{"formula": "RhIrSn", "sg": "#62", "xc": "r2SCAN", "average volume per atom [Å³ per atom]": 15.9}
{"formula": "Cs2TiBr6", "sg": "Fm-3m", "xc": "r2SCAN", "average volume per atom [Å³ per atom]": 35.2}
{"formula": "SrTiO3", "sg": "#160", "xc": "r2SCAN", "average volume per atom [Å³ per atom]": 12.0, "measured": "SrTiO3 (Pm-3m): volume 11.85 Å³/atom (diffraction)"}
{"formula": "Nd2SbTe", "sg": "#123", "xc": "r²SCAN+rVV10", "average volume per atom [Å³ per atom]": 32.1}
{"formula": "CaLaTc4Si4", "sg": "#129", "xc": "r2SCAN", "average volume per atom [Å³ per atom]": 17.9}
{"formula": "K2ZrV2O8", "sg": "#147", "xc": "r2SCAN", "average volume per atom [Å³ per atom]": 17.9}
{"formula": "Na2AsS2Cl", "sg": "Pc", "xc": "rev-vdW-DF2", "average volume per atom [Å³ per atom]": 23.0}
{"formula": "Sr3SnTe4", "sg": "#139", "xc": "r2SCAN", "average volume per atom [Å³ per atom]": 36.5}
{"formula": "Li8PtN2", "sg": "#191", "xc": "r²SCAN+rVV10", "average volume per atom [Å³ per atom]": 11.5}
{"formula": "NbNi5Ga4", "sg": "#129", "xc": "r2SCAN", "average volume per atom [Å³ per atom]": 12.4}
{"formula": "YSeF", "sg": "#187", "xc": "HSE06", "average volume per atom [Å³ per atom]": 18.2, "measured": "YSeF (Pnma): volume 21.28 Å³/atom (diffraction)"}
{"formula": "Cs3(NO3)I2", "sg": "#150", "xc": "r²SCAN+rVV10", "average volume per atom [Å³ per atom]": 32.0}